DFT results

At the r2SCAN+U level, rhombohedral Mn3Fe2F12 (R-3c) shows a density of 2.57 g/cm³ and an energy above competing phases of 102 meV/atom. According to a study of an altermagnet's splitting in HSE06 (with r2SCAN+U+rVV10's k-mesh correction), hexagonal LiMnBr3 (P6322) has a mean altermagnetic splitting in HSE06 of 0.042 eV. At the r2SCAN+rVV10 level, triclinic K2ZnSi5S12 (P1) shows a density of 2.48 g/cm³, an energy above competing phases of -1 meV/atom and a cohesive energy of 4.19 eV/atom. At the DFT (r2SCAN) level, hexagonal RbPt3Hg4Bi (P6/mmm) shows a bulk modulus of 77 GPa. At the DFT (r2SCAN) level, RhVO4 (Cmcm) shows an energy above competing phases of 34 meV/atom. At the DFT-PBE level, Co2B (I4/mcm) shows a volume of 8.7 Å³/atom. In experiments on it, the volume is 8.85 Å³/atom (diffraction). At the DFT-PBE level, cubic perovskite CsYbF3 (Pm-3m) shows a volume of 20.4 Å³/atom. At the DFT (r2SCAN) level, monoclinic BaCl2·2H2O (C2/c) shows a density of 3.14 g/cm³, an energy above competing phases of -5 meV/atom and a cohesive energy of 3.87 eV/atom. As measured, BaCl2(H2O)2 (monoclinic, P21/c) has a density of 3.097 g/cm³. According to DFT (r2SCAN), tetragonal HfTa4C5 (I4/m) has a density of 14.10 g/cm³, an energy above competing phases of 1 meV/atom, a cohesive energy of 8.41 eV/atom and a states at Fermi level of 0.28 per eV per atom. At the DFT (r2SCAN) level, tetragonal LiLa5S8 (I-4) shows a net moment of 0.00 μB/atom. At the derived from G0W0 with the Wannier-Mott model (from r2SCAN) level, tetragonal LiZn2InSe4 (I-42m) shows a calculated mismatch between the optical gap and 2.5 eV of 0.31 eV. At the r2SCAN+rVV10 level, Tl2Sn2Se3 (C2/c) shows a calculated least direct gap of 0.97 eV.